## rock-salt CaSe in Fm-3m, (110) surface, 6.2 Å film
DFT-r2SCAN results
surface energy: 0.96 J/m²

## TiAsI in P3m1, 2D sheet, 2 layers
rev-vdW-DF2 results
remark: doubtful
ionization potential: 5.73 eV

## nickel(II) sulfide in Fm-3m
DFT-PBE results
remark: doubtful: it includes the strain energy of another functional's geometry
energy of formation: -0.23 eV per atom
experimental value: NiS (millerite, R3m): formation enthalpy = -82 kJ/mol (298.15 K)

## zinc blende indium antimonide, (110) facet, 11.4 Å film
DFT (LDA) results
electron affinity: 4.19 eV
experimental value: electron affinity = 4.59 eV (single crystal, (110) face, photoelectric threshold minus gap)

## ScInN2 in P3m1
DFT-PBE results
mean electron mass: 0.20 electron masses

## Na3I2Cl in C2/c
SevenNet-0 (machine-learned potential) results
volume: 30.8 Å³ per atom

## BaSrF2I2 in R-3m, (11-20) surface, 6.4 Å film
DFT-PBEsol results
electron affinity: 2.29 eV

## ZrMoIr2Si2 in Pmc2_1, (010) facet, 7.2 Å film
DFT-PBEsol results
surface energy: 2.77 J/m²

## CrMnAlSb in P21, (001) surface, 5.0 Å film
optB88-vdW results
work function: 4.16 eV

## Si2GeN4 in P2_1/m, (010) facet, 7.4 Å film
PBE0@PBE results
ionization potential: 7.03 eV

## BaFe2PAs in I4mm, (100) facet, 3.8 Å film
DFT-PBEsol results
remark: doubtful
mean distance to the nearest neighbour: 2.381 Å
distance between the film's outermost nuclei: 3.631 Å
shortest distance between two atoms: 2.127 Å

## MnCoNi2 in Pmmm
MEAM (force field) results
remark: not the ground state
volume: 11.3 Å³ per atom

## CuAl3 in C2/m, B substitutional on Al (next to 9 Al and 3 Cu), 1 in 27
DFT-PBE results
remark: doubtful: it includes the strain energy of another functional's geometry
substitution energy: 2.21 eV

## lithium metatitanate in C2/c, (010) facet, 8.6 Å film
DFT-PBEsol results
electron affinity: 4.31 eV

## Ge2BiSb3Se8 in Cm
DFT-PBEsol results
mean distance from Se to its 2 nearest neighbours: 2.720 Å

## WMoSeTe3 in P3m1, vanadium substitutional on Mo, 1 in 4
DFT-PBE results
calculated widest gap near the Fermi level: 0.403 eV
calculated gap between filled and empty levels: 0.000 eV

## rock salt calcium telluride, (110) facet, 11.1 Å film
PBE+D3(BJ) results
remark: doubtful: it includes the strain energy of another functional's geometry
surface energy: 0.89 J/m²

## CaMn2Sb2 in P-3m1
DFT-PBE results
lattice constant a: 4.456 Å
lattice constant c: 7.465 Å
experimental value: a = 4.536, c = 7.493 Å (single crystal, single-crystal XRD)

## Pt3GeSi in Cmcm, Sb substitutional on Ge, 1 in 6
DFT-PBEsol results
substitution energy: 0.98 eV

## Ni2GeSi in Pmc2_1, (010) facet, 5.6 Å film
DFT-PBEsol results
mean distance to the nearest neighbour: 2.262 Å
distance between the film's outermost nuclei: 4.089 Å
shortest distance between two atoms: 2.224 Å

## silicon carbide in I-4m2, P substitutional on C, under +1% of biaxial strain in the (001) plane, 1 in 16
DFT-PBE results
remark: doubtful
net spin moment of the cell: 0.339 μB
largest spin moment on one atom: 0.003 μB

## In4Te3S, 2D sheet
revPBE+D3(BJ) results
remark: doubtful
electron affinity: 3.84 eV

## rock salt lanthanum antimonide, neutral Sb vacancy defect, 32-atom cell
DFT-PBE results
density of states within about 0.4 eV of the Fermi level: 0.330 states/eV per atom

## aluminum chloride in C2/m, 2D sheet, 1 layer
rev-vdW-DF2 results
electron affinity: 2.53 eV